DFT results

According to GGA-PBE, orthorhombic LaScO3 [Pnma] has an E_form of -3.51 eV atom⁻¹.

At the LAK level, Mg2Pb intermetallic [Fm-3m, no. 225] shows an E_form of -0.03 eV atom⁻¹. Experiment gives it a formation enthalpy of -52.72 kJ/mol (antifluorite, 300 K).

At the SCAN level, Na2Ga2GeS6 [Fdd2, no. 43] shows an E_form of -0.94 eV atom⁻¹.

At the optB88-vdW level, C15 HoIr2 shows an E_form of -0.89 eV atom⁻¹.

According to MS2, orthopyroxene MnGeO3 has an E_form of -1.70 eV atom⁻¹.

According to r2SCANh, FeB-type HfSi has an E_form of -0.88 eV atom⁻¹. As measured, it has a formation enthalpy of -142.26 kJ/mol.

According to r2SCAN+D3, lead bismuth sulfide (PbBi2S4) [Pnma, no. 62] has an E_form of -0.52 eV atom⁻¹.

According to LDA, KOH [P2_1/c, no. 14] has an E_form of -1.59 eV atom⁻¹. Experimentally, KOH (P21/m) has a formation enthalpy of -102.02 kcal/mol (291 K).

According to PET-OMat (a learned potential that was trained on PBE), at its own relaxed structure and not DFT's, gold iodide (AuI) [P4_2/ncm, no. 138] has an E_form of -0.08 eV atom⁻¹. When it is measured, the formation enthalpy is 0 eV/atom (powder, 298.15 K, evaluated thermochemical table).

At the AM05 level, Pd2HfIn [Fm-3m] shows an E_form of -0.72 eV atom⁻¹.

At the vdW-DF-cx level, beta-NaFeO2-type LiGaS2 shows an E_form of -1.05 eV atom⁻¹.

At the r2SCAN+D3 level, D024 ZrPd3 shows an E_form of -0.86 eV atom⁻¹. In the lab, it shows a formation enthalpy of -337.6 kJ/mol (powder, direct synthesis calorimetry).

According to GGA-PBE, Na3Si17 [Fd-3m] has an E_form of -0.01 eV atom⁻¹.

According to LDA, ScSI [Pmmn, no. 59] has an E_form of -1.70 eV atom⁻¹.

At the r2SCAN+D3 level, phase II CsNO3 shows an E_form of -1.11 eV atom⁻¹. In the lab, it shows a formation enthalpy of -506 kJ/mol, or -1.049 eV/atom (298 K).

At the optB88-vdW level, KEuSiS4 [P2_1, no. 4] shows an E_form of -1.40 eV atom⁻¹.